Crystal	Space group	Case	Functional	Remark	Energy of formation [eV/atom]	lab value
CuNiGe₂O₆	C2/c	-	PBE+U	-	-1.65	-
β-Si3N4	P63/m	started as P63	revPBE+D3(BJ)	doubtful: it includes the strain energy of another functional's geometry	-1.18	formation enthalpy = -828 kJ/mol (powder, 298.15 K, fluorine combustion calorimetry)
In₃As₂Sb	Cm	Cm order with 44% unlike pairs	DFT (r2SCAN)	doubtful: it includes the strain energy of another functional's geometry	-0.32	-
SnGeP2	I-42d	-	PET-MAD-S 1.6 (machine-learned potential)	-	0.17	-
MgSn₃	P6₃/mmc	-	PBE+D3	-	-0.05	-
GeMoN₂F₄	Amm2	-	PBE+D2	doubtful: it includes the strain energy of another functional's geometry	-1.48	-
CoNi₃Si₈	P4/mmm	-	DFT (r2SCAN)	-	-0.40	-
yttrium trichloride	-	free-standing 2D crystal	WC	doubtful: it includes the strain energy of another functional's geometry	-2.36	-
ordered Sc₀.₅In₀.₅N	P-3m1	-	DFT (LDA)	doubtful: it includes the strain energy of another functional's geometry	-1.20	-
wolframite-type scandium orthotantalate	-	-	DFT-PBE	-	-3.20	-
ordered Mg₀.₂₅Zn₀.₇₅O	Cm	-	DFT-PBEsol	-	-1.80	-
auricupride (Cu₃Au)	-	-	DFT-PBE	-	-0.05	formation enthalpy = -28.45 kJ/mol, or -0.07372 eV/atom (quoted from Orr)
CoPtGeSi	Pm	-	PET-OMat-S (machine-learned potential)	-	-0.44	-
BaMnSTe	Pmm2	-	DFT-PBEsol	-	-1.03	-
IrPtNiAl₃	P4mm	-	PET-OMat-S (machine-learned potential)	-	-0.84	-
Ti₃AlSi	Pm-3m	-	DFT (r2SCAN)	doubtful: it includes the strain energy of another functional's geometry	0.11	-
BiPb₂TaO₆	C2/m	-	DFT-PBE	doubtful: it includes the strain energy of another functional's geometry	-1.70	-
Ru₂Co₂NiSi₁₀	Cm	-	BLYP	doubtful: it includes the strain energy of another functional's geometry	-0.10	-
Ir₂NiRhAl₈	C222	-	MACE-MPA-0 (machine-learned potential)	-	-0.63	-
Al₄Te₂SeS	P3m1	-	PBE+D3(BJ)	-	-0.48	-
ordered Cd₀.₅Zn₀.₅Se	R3m	-	r2SCAN+D3(BJ)	-	-0.75	-
K2CaTiO4	Pmm2	-	vdW-DF-C09	doubtful: it includes the strain energy of another functional's geometry	-2.65	-
SrTi2HfO6	R32	-	vdW-DF-cx	doubtful: it includes the strain energy of another functional's geometry	-3.23	-
LiBiTe₂	R-3m	-	PW91	-	-0.56	-
TaTiSi2	P21/m	-	SCAN	doubtful: it includes the strain energy of another functional's geometry	-0.57	-
Sr2BiNbO6	P4/mmm	-	WC	-	-2.39	-
ordered Zr₀.₅Ti₀.₅Si	Cmmm	-	DFT-PBE	-	-0.51	-
Ti₄MgZnS₈	F-43m	-	MACE-MPA-0 (machine-learned potential)	-	-1.27	-
Pb₄Sn₂Ta₂O₁₃	Imm2	-	DFT-PBE	doubtful: it includes the strain energy of another functional's geometry	-1.91	-
InGaNAs	R3m	-	DFT (r2SCAN)	-	-0.21	-
Ta₂Nb₄AsP₅	Cm	-	PET-MAD-S 1.6 (machine-learned potential)	-	-1.03	-
PbSnPAs	R3m	-	PBE+D3(BJ)	-	0.09	-